## BiSAt (P2₁/m, #11)
r2SCAN+D3(BJ)+SOC results
volume: 36 Å³/atom

## YCo₃B₂ (P6/mmm, #191), at 5 GPa
r²SCAN results
calculated energy gap: 0.0 eV
experimental value: YCo3B2 (P6/mmm) at ambient pressure: band gap 0 eV (a metal, no gap)

## CrNiIrPt (Pmmm, #47)
r²SCAN results
volume: 13 Å³/atom

## CuZn₂Si (Pmm2, #25), using the CuZn₂Al cell parameters
PBEsol results
D(E) averaged from about 0.2 eV below to about 0.2 eV above EF: 0.343 states/eV per atom
isotropically averaged Drude plasma energy: 8.403 eV
ρ × λ (directional average): 7.679 10⁻¹⁶ Ω m²

## InGa₃Te₃Se (P3m1, #156), -0.75% (0001) biaxial strain
r2SCAN+D3(BJ) results
volume: 30 Å³/atom

## Pd₄GeSi (P4/mmm, #123)
AM05 results
formation enthalpy: -0.6 eV per atom

## BaSn₂ (P3̄m1, #164)
HSE06 results
volume: 36 Å³/atom
experimental value: volume 34.65 Å³/atom (293 K, diffraction)

## ramsdellite-type TiO₂, using the ZrO₂ cell parameters
r²SCAN results
mean distance to the closest neighbouring atom: 1.847 Å
average of the 7 shortest interatomic distances from the Ti site: 2.168 Å

## CdMnCr₄Se₈ (F4̄3m, #216)
HSE06 results
volume: 22 Å³/atom

## Ba₂CdIn₂O₆ (C2/m, #12)
HSE06 results
remark: doubtful
hole effective mass (harmonic mean over directions): 1.569 m_e

## KSnS3 (P-1), -4.5% biaxial strain in the (001) plane, other dimensions held
r²SCAN results
mean distance to the closest neighbouring atom: 2.490 Å
minimum first-shell distance around S: 2.083 Å
longest S bond length in the first coordination shell: 2.549 Å

## Li₃CuAg₂At₆ (P31m, #157)
r²SCAN results
hole effective mass (harmonic mean over directions): 0.534 m_e

## MgZrTiO5 (Cmc21)
LDA results
me*: 2.10 m_e

## NaAuC₂ (P4/mmm, #123)
HSE06 results
calculated lowest direct bandgap: 2.242 eV

## Ba₂AgAuSb₂ (Pc, #7)
r²SCAN results
remark: without LO-TO splitting
highest phonon wavenumber at q = 0 (without LO–TO splitting): 158 cm-1

## TaNb₃AsSb₃ (Pmm2, #25)
OFR2 results
formation enthalpy: -0.3 eV per atom